First-principles data

Calculations on MnI2 in P-3m1, no. 164 (at 6 GPa) with r²SCAN (remark: not the ground state) yield a max. atomic spin moment m_s of 4.318 μB. Measurements on MnI2 (trigonal, P-3m1) at ambient pressure find an ordered moment of 4.6 μB (for Mn, 1.3 K).
With RPBE, we obtain for A-type Gd2O3 (+2.4% uniaxial strain along [0001]) a max. atomic spin moment m_s of 6.993 μB.
With LDA, we obtain for CdCr2S4 thiospinel a max. atomic spin moment m_s of 2.726 μB. As measured, it has an ordered moment of 3 μB (normal cubic spinel, single crystal, for Cr, 2 K, SQUID magnetometry).
Calculations on KCr3O8 in C2/m, no. 12 (spins ferromagnetic) with PBE0 yield a max. atomic spin moment m_s of 2.785 μB.
With GGA-PBE, we obtain for ilmenite NiTiO3 in R-3, no. 148 a max. atomic spin moment m_s of 1.527 μB. Experiment gives it an ordered moment of 2.25 μB (powder, for Ni, neutron diffraction).
With r²SCAN, we obtain for Pb3Co2Ge4O14 in P1 a max. atomic spin moment m_s of 2.920 μB.
Calculations on CuZnO2 in R-3m, no. 166 (at 12 GPa) with HSE yield a max. atomic spin moment m_s of 0.635 μB.
With GGA-PBEsol, we obtain for RuNiSi in F-43m (on the lattice of CoNiSi) (remark: doubtful) a max. atomic spin moment m_s of 0.000 μB.
With PBE+U, we obtain for Co3AlB6O15 in R3 a max. atomic spin moment m_s of 0.000 μB.
Calculations on half-Heusler ErNiSb in F-43m with PBE+U yield a max. atomic spin moment m_s of 3.012 μB.
Calculations on Cr2AlNbSe6 in R3, no. 146 with HSEsol yield a max. atomic spin moment m_s of 2.967 μB.
Calculations on Eu2MgWO6 in Fm-3m, no. 225 with PBE+U yield a max. atomic spin moment m_s of 6.730 μB.
Calculations on Mn2IrPd in P4/mmm with LDA (VWN) yield a max. atomic spin moment m_s of 3.081 μB.
Calculations on BaFeV3O10 in P-1, no. 2 with PBE+U yield a max. atomic spin moment m_s of 4.190 μB.
With r²SCAN, we obtain for Ba2MnFeF8 in P21/m a max. atomic spin moment m_s of 4.590 μB.
Calculations on MnFeCO4 in Pnma, no. 62 with r²SCAN yield a max. atomic spin moment m_s of 4.540 μB.
With r²SCAN, we obtain for Rb2NiC2O6 in Fdd2, no. 43 a max. atomic spin moment m_s of 1.650 μB.
With GGA-PBE, we obtain for Co2Hg3Tl in Fd-3m, no. 227 a max. atomic spin moment m_s of 1.400 μB.
With GGA-PBE, we obtain for YMn12B6 in R-3m, no. 166 a max. atomic spin moment m_s of 1.590 μB.
With r²SCAN, we obtain for Sr4VO6 in R-3c, no. 167 a max. atomic spin moment m_s of 0.950 μB.
Calculations on Cd2MnO4 in Fmmm, no. 69 (on the lattice of Pb2MnO4) with GGA-PBEsol yield a max. atomic spin moment m_s of 2.591 μB.
With PBE+U, we obtain for NaCa3V4O12 in R-3, no. 148 a max. atomic spin moment m_s of 1.000 μB.
With r²SCAN, we obtain for Cs3FeCo2F9 in P6_3/mmc, no. 194 a max. atomic spin moment m_s of 3.750 μB.
Calculations on Mg16GdGa12 in I-43m, no. 217 with PBE+U yield a max. atomic spin moment m_s of 6.960 μB.